Q: What does r²SCAN+U give for BiMnO3 (bismuth manganese oxide) (space group Cc, #9)?
A: The largest atomic moment is 3.48 μB, the magnetisation is 0.75 T, the size of the spin polarisation at Fermi level is 100 % and the lead of parallel spins over the best other order is 56 meV per magnetic atom.
When BiMnO3 (monoclinic perovskite, C2) is measured, the ordered moment is 3.2 μB (for Mn, 20 K, neutron powder diffraction). When BiMnO3 (phase not stated) is measured, the saturation moment per atom is 0.72 μB (bulk, low temperature, per perovskite unit cell).

Task: estimate the r2SCAN meta-GGA result for MnCN2 (space group R-3m, #166).
Answer: largest atomic moment 4.19 μB, magnetisation 0.00 T and lead of parallel spins over the best other order -65 meV per magnetic atom

Task: estimate the r2SCAN meta-GGA result for Sr2C12HF (space group P3m1) (remark: the magnetic order is undecided).
Answer: largest atomic moment 0.06 μB, magnetisation 0.05 T and size of the spin polarisation at Fermi level 14 %

Task: estimate the r²SCAN+U result for K5Ni2O4F (space group P4/ncc, #130).
Answer: largest atomic moment 1.36 μB, magnetisation 0.00 T and lead of parallel spins over the best other order -4 meV per magnetic atom

Q: What does r2SCAN meta-GGA give for Fe2Co3Al (space group I4/mmm)?
A: The largest atomic moment is 3.05 μB, the magnetisation is 1.70 T, the size of the spin polarisation at Fermi level is 100 % and the lead of parallel spins over the best other order is 166 meV per magnetic atom.

Q: What does r²SCAN+U give for MnVO4 (manganese vanadium oxide) (space group C2/m, #12)?
A: The largest atomic moment is 3.29 μB, the magnetisation is 0.00 T and the lead of parallel spins over the best other order is -3 meV per magnetic atom.

Task: estimate the r2SCAN meta-GGA result for CuZnTiO4 (copper zinc titanium oxide) (space group Imma, #74).
Answer: largest atomic moment 0.66 μB, magnetisation 0.00 T and lead of parallel spins over the best other order -1 meV per magnetic atom

Q: What does r²SCAN+U give for NiPdO3 (nickel palladium oxide) (space group P2_1/c, #14)?
A: The largest atomic moment is 1.63 μB, the magnetisation is 0.00 T and the lead of parallel spins over the best other order is -4.2 meV per magnetic atom.

Q: What does r2SCAN meta-GGA give for Mn2Pd5Sn (space group Pbam)?
A: The largest atomic moment is 4.24 μB, the magnetisation is 0.00 T, the size of the spin polarisation at Fermi level is 0.00 % and the lead of parallel spins over the best other order is -5 meV per magnetic atom.

Q: What does r²SCAN+U give for GeW2O6 (space group Pbcn)?
A: The largest atomic moment is 0.85 μB, the magnetisation is 0.00 T and the lead of parallel spins over the best other order is -127 meV per magnetic atom.

Q: What does DFT (PBEsol) give for Y2ScCS2 (space group P6_3/mmc, #194) (remark: the magnetic order is undecided)?
A: The largest atomic moment is 0.08 μB, the magnetisation is 0.02 T, the size of the spin polarisation at Fermi level is 1 % and the lead of parallel spins over the best other order is 1 meV per magnetic atom.

Q: What does r²SCAN+U give for Mg4VO5 (magnesium vanadium oxide) (space group R-3m, #166)?
A: The largest atomic moment is 2.17 μB and the lead of parallel spins over the best other order is -284 meV per magnetic atom.

Q: What does r2SCAN meta-GGA give for Hf4V3C3Cl7F (space group P3m1, #156)?
A: The largest atomic moment is 2.37 μB, the magnetisation is 0.00 T, the size of the spin polarisation at Fermi level is 0.00 % and the lead of parallel spins over the best other order is -144 meV per magnetic atom.

Q: What does r2SCAN meta-GGA give for Mn4CuGa2 (space group I4/mmm)?
A: The largest atomic moment is 3.78 μB, the magnetisation is 0.00 T, the size of the spin polarisation at Fermi level is 0.00 % and the lead of parallel spins over the best other order is -23 meV per magnetic atom.

Task: estimate the r²SCAN+U result for ScWO4 (scandium tungsten oxide) (space group Cmmm, #65).
Answer: largest atomic moment 0.45 μB, magnetisation 0.00 T and lead of parallel spins over the best other order -2 meV per magnetic atom

Task: estimate the DFT (PBEsol) result for Fe3GaTe2 (iron gallium telluride) (space group P6_3/mmc, #194) (remark: the magnetic order is undecided).
Answer: largest atomic moment 2.20 μB, magnetisation 0.60 T, size of the spin polarisation at Fermi level 42 % and lead of parallel spins over the best other order 2 meV per magnetic atom
Experiment gives it an ordered moment of 1.68 μB (hexagonal layered van der Waals, for Fe, 3 K, vibrating sample magnetometry) and a saturation moment per atom of 0.8403 μB (single crystal, 3 K, vibrating sample magnetometry).

Task: estimate the r²SCAN+U result for Cr3BO6 (space group Pnma, #62) (remark: the magnetic order is undecided).
Answer: largest atomic moment 2.34 μB, magnetisation 0.00 T and lead of parallel spins over the best other order -21 meV per magnetic atom

Task: estimate the r²SCAN+U result for calcite-type CrBO3 (remark: the magnetic order is undecided).
Answer: largest atomic moment 2.49 μB, magnetisation 0.81 T and lead of parallel spins over the best other order 0.0 meV per magnetic atom

Q: What does r2SCAN meta-GGA give for RuNbO5 (ruthenium niobium oxide) (space group P-1, #2)?
A: The largest atomic moment is 1.28 μB, the magnetisation is 0.00 T and the lead of parallel spins over the best other order is -113 meV per magnetic atom.

Q: What does r²SCAN+U give for YBiNi2O7 (yttrium bismuth nickel oxide) (space group Imma, #74)?
A: The largest atomic moment is 1.27 μB, the magnetisation is 0.17 T, the size of the spin polarisation at Fermi level is 51 % and the lead of parallel spins over the best other order is 40 meV per magnetic atom.

Q: What does r2SCAN meta-GGA give for Ni5SbAs (space group P4/mmm, #123) (remark: the magnetic order is undecided)?
A: The largest atomic moment is 0.11 μB, the magnetisation is 0.06 T, the size of the spin polarisation at Fermi level is 5 % and the lead of parallel spins over the best other order is 1 meV per magnetic atom.

Q: What does r²SCAN+U give for Sm7Mo7O30 (samarium molybdenum oxide) (space group R-3, #148) (remark: 4f moments left out; the magnetic order is undecided)?
A: The largest atomic moment is 1.67 μB, the magnetisation is 0.06 T and the lead of parallel spins over the best other order is 0.0 meV per magnetic atom.

Q: What does r2SCAN meta-GGA give for Fe2NiSi6 (iron nickel silicide) (space group Immm, #71)?
A: The largest atomic moment is 0.53 μB, the magnetisation is 0.00 T, the size of the spin polarisation at Fermi level is 0.00 % and the lead of parallel spins over the best other order is -6.9 meV per magnetic atom.

Q: What does r2SCAN meta-GGA give for FeMo3S4 (iron molybdenum sulfide) (space group P-1, #2)?
A: The largest atomic moment is 3.28 μB, the magnetisation is 0.00 T and the lead of parallel spins over the best other order is -24 meV per magnetic atom.

Task: estimate the r2SCAN meta-GGA result for AgUS3 (silver uranium sulfide) (space group C2/m, #12).
Answer: largest atomic moment 1.27 μB, magnetisation 0.00 T and lead of parallel spins over the best other order -10 meV per magnetic atom

Q: What does r2SCAN meta-GGA give for CoRu3 intermetallic (space group P-6m2, #187)?
A: The largest atomic moment is 1.82 μB, the magnetisation is 0.37 T, the size of the spin polarisation at Fermi level is 15 % and the lead of parallel spins over the best other order is 22 meV per magnetic atom.

Task: estimate the r2SCAN meta-GGA result for FeNi2Pd (space group P4/mmm).
Answer: largest atomic moment 3.34 μB, magnetisation 1.25 T, size of the spin polarisation at Fermi level 52 % and lead of parallel spins over the best other order 105 meV per magnetic atom

Task: estimate the r²SCAN+U result for FeCrO3 (iron chromium oxide) (space group R-3, #148).
Answer: largest atomic moment 3.90 μB, magnetisation 0.47 T and lead of parallel spins over the best other order -143 meV per magnetic atom

Task: estimate the r²SCAN+rVV10 result for wilkmanite (Ni3Se4).
Answer: largest atomic moment 0.83 μB, magnetisation 0.04 T and size of the spin polarisation at Fermi level 33 %

Q: What does r²SCAN+U give for Fe2PtO5 (iron platinum oxide) (space group C2/c, #15)?
A: The largest atomic moment is 3.83 μB, the magnetisation is 0.00 T and the lead of parallel spins over the best other order is -159 meV per magnetic atom.

Task: estimate the r2SCAN meta-GGA result for V4O5 (vanadium oxide) (space group I4/m, #87).
Answer: largest atomic moment 1.69 μB, magnetisation 0.00 T and lead of parallel spins over the best other order -282 meV per magnetic atom

Task: estimate the r²SCAN+rVV10 result for TiNb3Te3I5 (space group Cm, #8).
Answer: largest atomic moment 1.07 μB, magnetisation 0.00 T and lead of parallel spins over the best other order -28 meV per magnetic atom